1. Co2SiO4 in Fd-3m, -1.5% biaxial strain in the (001) plane: DFT (PBE) net moment 0.86 μB per atom
2. chalcopyrite AgGaS2 in I-42d, +2% biaxial strain in the (001) plane: DFT (PBE) (remark: without LO-TO splitting) top optical phonon 342 cm⁻¹ [lab value: unstrained AgGaS2 (I-42d): highest zone-centre phonon = 368 cm⁻¹ (a transverse E mode)]
3. tetragonal CaFeF4 in I4/mcm, -2.4% equibiaxial strain in (001): DFT (PBEsol) volume 12.2 Å³ per atom
4. orthorhombic germanium oxide in C2221: DFT (PBEsol) calculated band gap 3.42 eV [lab value: GeO2 (rutile, P42/mnm): band gap = 4.68 eV]
5. monoclinic ordered Zr0.25Ti0.75O2 in Cm: r²SCAN+rVV10 calculated band gap 2.67 eV
6. rhombohedral Zr3Si3N8 in R3: AM05 calculated band gap 2.38 eV
7. Co3GeSi2 in Cmmm, +1% biaxial strain in the (010) plane: vdW-DF net moment 0.28 μB per atom
8. orthorhombic ordered Hf0.25Ti0.75O2 in C222, at 16 GPa: RPBE calculated smallest direct gap 2.226 eV
9. trigonal Ga6N3P2As in P3m1, -2.4% equibiaxial strain in (0001): r2SCAN meta-GGA density of states within about 0.4 eV of the Fermi level 0.065 states/eV per atom, energy relative to the unstrained cell 14.62 meV/atom, mean in-plane stress, positive in tension -6.243 GPa
10. monoclinic InAu7O4 in C2/m, +1% equibiaxial strain in (100): PW91 calculated smallest direct gap 0.604 eV
11. carrollite (copper cobalt sulfide), at 5 GPa: DFT (PBEsol) lattice constant a 9.221 Å, density 5.246 g/cm³, mean distance to the nearest neighbour 2.192 Å, shortest distance from Co to its first shell of neighbours 2.200 Å, longest distance from Co to its first shell of neighbours 2.200 Å, change in volume -3.391 % [lab value: CuCo2S4 (carrollite, Fd-3m) at ambient pressure: density = 4.85 g/cm³ (mineral, given as specific gravity); CuCo2S4 (spinel, Fd-3m) at ambient pressure: a = 9.46 Å]
12. hexagonal cadmium(II) sulfide in P63mc, at 12 GPa: DFT (PBEsol) lattice constant a 3.924 Å, lattice constant c 12.84 Å, density 5.606 g/cm³, mean distance to the nearest neighbour 2.404 Å, mean distance from the Cd site to its 4 nearest neighbours 2.404 Å [lab value: CdS (wurtzite, P63mc) at ambient pressure: density = 4.83 g/cm³]
13. trigonal BeZn2S2Se in P3m1: PET-OMAD-S (machine-learned potential) shear modulus (Hill average) 35.81 GPa, Young's modulus (Hill average) 92.73 GPa, elastic constant C11 126.0 GPa, elastic constant C12 50.17 GPa, elastic constant C13 43.17 GPa, elastic constant C33 153.9 GPa
14. 3C-carborundum, -2.4% [001] uniaxial strain: EDIP (force field) volume 10.3 Å³ per atom [lab value: unstrained SiC (F-43m): volume = 10.35 Å³/atom (diffraction)]
15. monoclinic MgCd2ZnO4 in Pm, +3.6% (001) biaxial strain, out-of-plane dimension fixed: DFT (PBEsol) energy relative to the unstrained cell 21.50 meV/atom, mean in-plane stress, positive in tension 6.942 GPa
16. cubic dimagnesium plumbide in Fm-3m: DFT-LDA (remark: doubtful: the k-mesh, or the interpolation on it, may be too coarse) density of states within about 0.2 eV of the Fermi level 0.114 states/eV per atom
17. elpasolite dicesium sodium yttrium hexachloride: WC mean electron mass 1.28 electron masses
18. tetragonal ordered InP0.5Sb0.5 in P-4m2: MACE-MPA-0+D3(BJ) (machine-learned potential) (remark: without LO-TO splitting) top optical phonon 288 cm⁻¹
19. Pt5Pd3Si8 in Pm: PET-OMAD-S (machine-learned potential) bulk modulus 175 GPa
20. trigonal ordered ZnS0.625Se0.375 in P3m1: TPSS (remark: doubtful: it includes the strain energy of another functional's geometry) energy of formation -0.72 eV per atom
21. IrPdNiSi6 in Imm2: r²SCAN+rVV10 (remark: doubtful: it includes the strain energy of another functional's geometry) energy of formation -0.38 eV per atom
22. SnSiC2 in P63mc: r2SCAN meta-GGA mean electron mass 0.35 electron masses
23. triclinic Hf2ZrSi3N8 in P1, -1% equibiaxial strain in (010): DFT (PBEsol) lattice constant a 5.665 Å, lattice constant b 5.748 Å, lattice constant c 5.693 Å, density 6.716 g/cm³, mean distance to the nearest neighbour 1.803 Å, shortest distance from Zr to its first shell of neighbours 1.978 Å
24. NbMoS4 in P-6m2: r²SCAN+SOC density of states within about 0.2 eV of the Fermi level 0.415 states/eV per atom